Within PBE0@PBE, BaF₄Hg in No. 166 (P = 4 GPa) is found to have a calculated smallest direct gap of 5.362 eV.
Within PBE, B20 CoSi in P213 is found to have a volume of 10.9 Å³ per atom.
Cd2HgS2Se in P3m1 was studied in Stillinger-Weber (force field), where its volume equals 25.8 Å³ per atom.
KSbSn in No. 186 was studied in r2SCAN, where its density equals 4.200 g/cm³, its mean distance to the nearest neighbour equals 3.132 Å, its lattice constant a equals 4.411 Å, its lattice constant c equals 13.12 Å and its mean distance from the Sb site to its 3 nearest neighbours equals 2.917 Å. As measured, it has a = 4.35, c = 13.141 Å (diffraction).
fcc gold was studied in r2SCAN, where its elastic constant C44 equals 26.54 GPa. As measured, it has a C44 of 42 GPa (fcc, 298 K).
IrPd in No. 166 (biaxially strained by +1.2% in the (0001) plane) was studied in r2SCAN, where its mean Fermi velocity equals 4.160 10⁵ m/s, its energy relative to the unstrained cell equals 6.823 meV/atom and its mean in-plane stress, positive in tension equals 6.109 GPa.
Within HSEsol, a 2D sheet of GaInS₂ is found to have a calculated band gap of 2.60 eV.
Within PET-OMAD-S (machine-learned potential), a sheet of NbO2 (+1.6% uniaxial strain along a shortest lattice vector) is found to have an energy relative to the unstrained cell of 2.304 meV/atom and a uniaxial stress, positive in tension of 1.896 N/m.
Zn3InGaO6 in R3m (+3% uniaxial strain along [0001]) was studied in PBE+D3(BJ), where its mean electron mass equals 0.16 electron masses. Experimentally, unstrained Zn3InGaO6 (R-3m) has an electron mass of 0.2 m_e (Seebeck coefficient against carrier density).
Within PBEsol, Ge₅Si₉ in No. 160 is found to have an elastic constant C33 of 178.0 GPa, an elastic constant C44 of 52.28 GPa, a Poisson's ratio (Hill average) of 0.221, a Vickers hardness (empirical estimate) of 8.773 GPa, a longitudinal speed of sound in a polycrystal of 6.817 km/s and a transverse speed of sound in a polycrystal of 4.080 km/s.
Cr₃O₁₂W in No. 6 (biaxially strained by +1.2% in the (001) plane) was studied in rev-vdW-DF2, where its lattice constant a equals 4.092 Å, its lattice constant b equals 3.564 Å, its lattice constant c equals 13.26 Å, its density equals 4.567 g/cm³, its mean distance to the nearest neighbour equals 1.690 Å and its shortest distance from Cr to its first shell of neighbours equals 1.575 Å.
Within GFN1-xTB (tight binding), GeSi in No. 156 is found to have an elastic Debye temperature of 376.8 K.
Within PBE, TiNiSi-type GeMnNi (uniaxially strained by +3.6% along [010]) is found to have a longest distance from Mn to its first shell of neighbours of 3.241 Å.
YZnIn in Imma was studied in r2SCAN, where its density of states within about 0.2 eV of the Fermi level equals 0.708 states/eV per atom.
AlGaMgSe₄ in No. 82 was studied in LDA, where its calculated smallest direct gap equals 2.135 eV.
Within MACE-MPA-0 (machine-learned potential), tetragonal barium titanate in No. 99 (uniaxially strained by -1% along [100]) is found to have an energy relative to the unstrained cell of 0.762 meV/atom and a uniaxial stress, positive in tension of -1.802 GPa.
Within GW (G₀W₀@PBE), C₂GePb in No. 156 is found to have a calculated smallest direct gap of 0.672 eV.
Within HSE06@PBE, zincblende silver chloride (uniaxially strained by +1% along [110]) is found to have a calculated band gap of 2.72 eV. When unstrained AgCl (Fm-3m) is measured, the band gap is 3.25 eV.
Within LDA, HfN₅Ti₂V₂ in No. 166 is found to have a density of states within about 0.2 eV of the Fermi level of 0.506 states/eV per atom.
Within r2SCAN, GePb₃Se₄ in No. 123 is found to have a mean electron mass of 0.15 electron masses.
Within WC, Cd₃In₂O₈Sn in No. 8 (remark: doubtful: it includes the strain energy of another functional's geometry) is found to have an energy of formation of -1.34 eV per atom.
Within PET-OMat-S (machine-learned potential), O₄PV in No. 65 (biaxially strained by -1.2% in the (001) plane) is found to have a volume of 9.0 Å³ per atom. Experiment gives unstrained O4PV (Cmcm) a volume of 10.65 Å³/atom (diffraction).
Within PBEsol, Co₄TaV in No. 216 (remark: doubtful) is found to have a net moment of 0.15 μB per atom.
rock-salt TiN in Fm-3m (+1.6% uniaxial strain along [001]) was studied in MEAM (force field), where its energy relative to the unstrained cell equals 4.357 meV/atom and its uniaxial stress, positive in tension equals 8.948 GPa.
Within rev-vdW-DF2, Al₂AsB₂N₃ in No. 25 is found to have a density of 3.096 g/cm³, a mean distance to the nearest neighbour of 1.618 Å, a lattice constant a of 3.077 Å, a lattice constant b of 6.191 Å, a lattice constant c of 5.422 Å and a mean distance from the As site to its 2 nearest neighbours of 1.868 Å.
Within r2SCAN, Co₄O₇Zn in No. 15 is found to have a largest spin moment on one atom of 2.840 μB.
Within MACE-MPA-0 (machine-learned potential), MoNi₂Sn in No. 225 is found to have an elastic constant C11 of 185.2 GPa, an elastic constant C12 of 214.0 GPa and an elastic constant C44 of 75.67 GPa.
Within GFN1-xTB (tight binding), Ge7Si5 in Cm (-3.6% biaxial strain in the (001) plane) is found to have a volume of 22.4 Å³ per atom.
Within PBE+D3(BJ), Re₂Se₃Te in No. 156 is found to have a density of 10.05 g/cm³, a mean distance to the nearest neighbour of 2.548 Å, a lattice constant a of 3.307 Å and a mean distance from the Re site to its 6 nearest neighbours of 2.570 Å.
CoGeNi₃Si₃ in No. 6 was studied in r2SCAN, where its volume equals 12.1 Å³ per atom.
cubic fluorite tin dioxide was studied in PBE, where its energy of formation equals -1.39 eV per atom. Measurements on SnO2 (P42/mnm) find a formation enthalpy of -138.7 kcal/mol, or -2.005 eV/atom (298 K, CO/CO2 equilibrium).
Ru4CSi3 in R3 was studied in r²SCAN+rVV10, where its energy of formation equals -0.23 eV per atom.